Calculated properties

CoNiO2 (space group P2/m), -3% biaxial strain in the (010) plane
functional: rigid-ion Morse (force field)
cell volume per atom: 9.0 Å3/atom

Nb2TiRe (space group P2/m), under biaxial strain of +2.4% in the (001) plane
functional: PBE
cell volume per atom: 17.1 Å3/atom

CuV2S4 (space group Fd-3m), at 6 GPa
functional: PET-OMat-S (machine-learned potential)
cell volume per atom: 16.1 Å3/atom

Ni4AlSi (space group P-6m2)
functional: SevenNet-l3i5 (machine-learned potential)
cell volume per atom: 11.2 Å3/atom

PbSiF6 (space group R-3), +0.5% biaxial strain in the (10-10) plane
functional: PBEsol
cell volume per atom: 13.4 Å3/atom

ordered Mg0.5Zn0.5O (space group P-6m2)
functional: r2SCAN
cell volume per atom: 11.1 Å3/atom

InGa5N2As4 (space group Pm)
functional: PBE
cell volume per atom: 20.2 Å3/atom

berlinite aluminium orthophosphate (space group P3_121), under biaxial strain of -1% in the (0001) plane
functional: PET-MAD-S 1.6+D3(BJ) (machine-learned potential)
cell volume per atom: 12.4 Å3/atom
observed: unstrained AlPO4 (P3221): volume 12.88 Å³/atom (298 K, diffraction)

ordered W0.25Mo0.75Te2 (space group P-6m2), under biaxial strain of +2.4% in the (0001) plane
functional: rev-vdW-DF2
cell volume per atom: 26.3 Å3/atom

BiSbSe3 (space group R3m)
functional: PBE+D3(BJ)
cell volume per atom: 27.1 Å3/atom

YC2 (yttrium dicarbide) (space group I4/mmm)
functional: PBE
cell volume per atom: 11.2 Å3/atom

Sn3PbGe4Si4 (space group Cm)
functional: PBEsol
cell volume per atom: 25.7 Å3/atom

pyrophanite (manganese metatitanate)
functional: rigid-ion Morse (force field)
cell volume per atom: 11.2 Å3/atom
observed: volume 10.89 Å³/atom (diffraction)

ordered Cd0.25Zn0.75S (space group P3m1)
functional: PET-OMat-S+D3(BJ) (machine-learned potential)
cell volume per atom: 20.8 Å3/atom

MnFeNi2 (space group Cmmm), under biaxial strain of -1.2% in the (100) plane
functional: MEAM (force field)
cell volume per atom: 11.4 Å3/atom

Fe4Co3Pt (space group P4/mmm), -2% biaxial strain in the (100) plane
functional: EAM (force field)
cell volume per atom: 11.3 Å3/atom

RhCo2Ni2C2 (space group Pbam)
functional: PBE
cell volume per atom: 10.3 Å3/atom

ZrTa4C5 (space group R-3m), -1% biaxial strain in the (0001) plane
functional: SevenNet-l3i5 (machine-learned potential)
cell volume per atom: 11.5 Å3/atom

zinc blende aluminium nitride
functional: PET-OMAD-S+D3(BJ) (machine-learned potential)
cell volume per atom: 10.3 Å3/atom
observed: AlN (P63mc): volume 10.43 Å³/atom (diffraction)

10H-zinc monosulfide, -2.4% uniaxial deformation along [0001]
functional: SevenNet-0 (machine-learned potential)
cell volume per atom: 20.0 Å3/atom
observed: unstrained ZnS (10-layer polytype, P63mc): volume 19.76 Å³/atom (diffraction)

Rb2LiRhBr6 (space group P-3m1)
functional: PBEsol
cell volume per atom: 29.4 Å3/atom

ZrNbTi2Si4 (space group Pmmm)
functional: PET-OMat-S (machine-learned potential)
cell volume per atom: 16.0 Å3/atom

K6TaNbO16 (space group C2), under biaxial strain of -1% in the (001) plane
functional: MACE-MPA-0+D3(BJ) (machine-learned potential)
cell volume per atom: 15.5 Å3/atom

InAlO3 (space group I4/mcm)
functional: MACE-MPA-0 (machine-learned potential)
cell volume per atom: 10.2 Å3/atom

2H-stannic sulfide (space group P-3m1)
functional: PBEsol+D3
cell volume per atom: 21.7 Å3/atom

ordered ZnS0.5Se0.5 (space group P3m1), -0.75% uniaxial deformation along [11-20]
functional: PET-OMat-S (machine-learned potential)
cell volume per atom: 21.8 Å3/atom

hexagonal tungstia (space group P6/mmm)
functional: PBEsol
cell volume per atom: 15.1 Å3/atom
observed: volume 14.99 Å³/atom (diffraction)

TiO2 (titanium(IV) oxide) (space group Fd-3m)
functional: PET-OMat-S (machine-learned potential)
cell volume per atom: 24.8 Å3/atom
observed: TiO2 (P42/mnm): volume 10.39 Å³/atom (diffraction)

LaNiSnH2 (space group P6_3/mmc), -3% uniaxial deformation along [0001]
functional: PBE
cell volume per atom: 14.7 Å3/atom

hcp zinc metal (space group P6_3/mmc), -1% uniaxial deformation along [0001]
functional: PBE+D3(BJ)
cell volume per atom: 14.3 Å3/atom
observed: unstrained Zn (P63/mmc): volume 15.21 Å³/atom (diffraction)

SnSi2CGe2 (space group I-4m2), under biaxial strain of +1.6% in the (001) plane
functional: PBEsol
cell volume per atom: 19.2 Å3/atom

BeAu (space group Pm-3m)
functional: PBEsol
cell volume per atom: 12.6 Å3/atom
observed: BeAu (P213): volume 12.71 Å³/atom (diffraction)